DFT results

crystal  space group  system  lab value  theory  remark  result
Ni2GaS4  Fd-3m  -  -  HSE06  -  calculated band gap 0.00 eV
Sn4Ge4SeSTe6  P-1  +1.2% (001) biaxial strain  -  r²SCAN  -  volume 28.6 Å³ per atom
W3VCrN5  R3m  -  -  PBEsol+DMFT  not the ground state  largest lasting moment of a d shell in the paramagnet 2.694 μB; largest instantaneous moment of a d shell 2.948 μB
rhombohedral LaCuO3  -  -3% uniaxial strain parallel to [0001]  -  BEEF-vdW  -  density of states within about 0.2 eV of the Fermi level 0.306 states/eV per atom; energy relative to the unstrained cell 6.508 meV/atom; uniaxial stress, positive in tension -5.530 GPa
Ti8Mn3Ag  P4/mmm  -  -  r²SCAN  -  lattice constant a 3.002 Å; lattice constant c 20.16 Å; density 5.990 g/cm³; mean distance to the nearest neighbour 2.615 Å
UIn3  Pm-3m  -  volume 24.35 Å³/atom (diffraction)  PBEsol  -  volume 23.7 Å³ per atom
SiGe3N4O2  P1  +1.5% (001) biaxial strain  -  B1WC  -  calculated band gap 4.65 eV
CuNCO  Cm  -  -  r2SCAN+rVV10  doubtful  lattice constant a 6.358 Å
CaLaAuZn  F-43m  -  -  RPA@r2SCAN  doubtful: it includes the strain energy of another functional's geometry  energy of formation -0.50 eV per atom
Fe2Pd2Ni5  C2/m  +1.5% (010) biaxial strain  -  r²SCAN  -  net moment 1.16 μB per atom
Ta4Rh4As3P  Pm  -  -  PET-OMat-S (machine-learned potential)  -  volume 15.3 Å³ per atom
BaAuCu2  R-3m  -  -  LDA  -  density of states within about 0.2 eV of the Fermi level 0.521 states/eV per atom; mean Fermi velocity 4.860 10⁵ m/s
Hg3ZnS2Se2  Cmm2  -  -  LDA  doubtful: it includes the strain energy of another functional's geometry  energy of formation -0.37 eV per atom
C7H5NO5  P-1  -  -  r2SCAN+D3(BJ)  -  hole mass (harmonic mean over directions) 3.086 m_e
Sb3Se4  R-3m  -  -  mBEEF  doubtful: it includes the strain energy of another functional's geometry  energy of formation -0.08 eV per atom
IrPt  I4_1/amd  -  -  PET-OMat-S (machine-learned potential)  -  energy of formation 0.06 eV per atom
AuCu2Li  I-4m2  -  -  LDA  doubtful: it includes the strain energy of another functional's geometry  energy of formation -0.19 eV per atom
C14H14N4O6  P-1  +3% uniaxial strain parallel to [100]  -  rVV10  -  energy relative to the unstrained cell 0.248 meV/atom; uniaxial stress, positive in tension 0.277 GPa
PtNiAl2  P4/mmm  P4/mmm ordering, 33% unlike pairs  -  PBEsol+DMFT  -  largest lasting moment of a d shell in the paramagnet 0.039 μB; largest instantaneous moment of a d shell 0.930 μB; mass enhancement of the quasiparticles 1.079
CoRh2Te2Se2  Imma  -  -  HSE06  doubtful: the average over energy may be far from the value at the Fermi level itself, and can even change the other way  density of states within about 0.4 eV of the Fermi level 0.463 states/eV per atom
Hf5ZrZn2O2  Amm2  P = 16 GPa  -  HSE06  -  volume 15.1 Å³ per atom
TiVO4  Pmc21  -  -  PBEsol+DMFT  -  largest lasting moment of a d shell in the paramagnet 0.934 μB; largest instantaneous moment of a d shell 1.571 μB
Ca8Ni3Pt  Pm  -2.4% uniaxial strain parallel to [001]  -  r²SCAN  -  volume 28.9 Å³ per atom
Ti4Ag3Au5  Imm2  -  -  r²SCAN  -  lattice constant a 4.332 Å; lattice constant b 4.335 Å; lattice constant c 22.06 Å; density 12.03 g/cm³; mean distance to the nearest neighbour 2.792 Å
CdSnSeTe  Amm2  -  -  LDA (VWN)  -  calculated band gap 0.00 eV
NiCu5  Cmmm  P = 5 GPa  -  r²SCAN  -  longest distance from Ni to its first shell of neighbours 2.495 Å; change in volume -2.657 %
Sn3Se4Te2  P-6m2  -  -  r2SCAN+D3(BJ)  -  density 6.008 g/cm³; mean distance to the nearest neighbour 2.790 Å; lattice constant a 4.074 Å; lattice constant c 17.83 Å; mean distance from the Sn site to its 6 nearest neighbours 2.938 Å
As3N5  C2/c  -  -  r²SCAN  -  mean electron mass 0.34 electron masses
NiO  R-3m  uniaxial ε_[1-100] = +1.5%, ε_⊥ = 0  -  PBEsol+U  -  net moment 0.00 μB per atom
Ba2SrI6  P-62m  -1.6% uniaxial strain parallel to [11-20]  -  PET-OMat-S (machine-learned potential)  -  volume 41.5 Å³ per atom
cubic Ag3PO4  -  -1.6% uniaxial strain parallel to [001]  -  MACE-MPA-0 (machine-learned potential)  -  energy relative to the unstrained cell 0.537 meV/atom; uniaxial stress, positive in tension -0.762 GPa
Ge2H2Cl4  P2_1/c  -  -  r2SCAN+rVV10  -  lattice constant a 7.108 Å; lattice constant b 6.555 Å; lattice constant c 8.161 Å; density 2.617 g/cm³; mean distance to the nearest neighbour 1.835 Å; β of the conventional cell 105.3 °